DFT results

DFT-PBE gives monoclinic EuBa2I4Cl2 (space group C2/c) a calculated E_gap of 1.29 eV. DFT-HSE06 predicts that infinite-layer CuSrO2 (space group P4/mmm) has a calculated E_gap of 2.15 eV. Measurements on CuSrO2 (Cmcm) find a band gap of 1.42 eV (single crystal, 300 K, polarized absorption). DFT-r2SCAN predicts that HfNi2Be2 (space group I4/mmm) has a calculated E_gap of 0.00 eV. DFT-r2SCAN gives MnO (space group Pmn21) a calculated E_gap of 0.62 eV. In experiments on MnO (Fm-3m), the band gap is 3.7 eV. DD-r2SCANH with spin-orbit coupling gives rhombohedral SnLi2Br6 (space group R-3) a calculated E_gap of 4.13 eV. DFT-r2SCAN predicts that Na2SnGe2O7 (space group P-1) has a calculated E_gap of 3.42 eV. DFT-HSE06 predicts that trigonal ScCuS2 (space group P3m1) has a calculated E_gap of 1.86 eV. In experiments on it, the band gap is 2.05 eV (powder, diffuse reflection spectroscopy). DFT-HSE06 predicts that Heusler TiCo2Si has a calculated E_gap of 0.00 eV. DFT-r2SCAN predicts that rhombohedral Ir4YLa (space group R-3m) has a calculated E_gap of 0.00 eV. DFT-HSE06 gives monoclinic BeCs2O2 (space group P21/c) a calculated E_gap of 3.83 eV. DFT-r2SCAN gives monoclinic AlEuSiN3 (space group Cc) a calculated E_gap of 0.75 eV. DFT-HSE06 predicts that tetragonal CaBaCl2F2 (space group P4mm) has a calculated E_gap of 6.52 eV. DFT-HSE06 predicts that trigonal Sn3AgSbTe5 (space group P3m1) has a calculated E_gap of 0.34 eV. r2SCANh gives Li3AlGeO5 (space group Pna21) a calculated E_gap of 5.88 eV. DFT-PBE gives cubic PdNiSc2 (space group Fm-3m) a calculated E_gap of 0.00 eV. HSEsol predicts that tetragonal MgBaO2 (space group I-42d) has a calculated E_gap of 5.03 eV.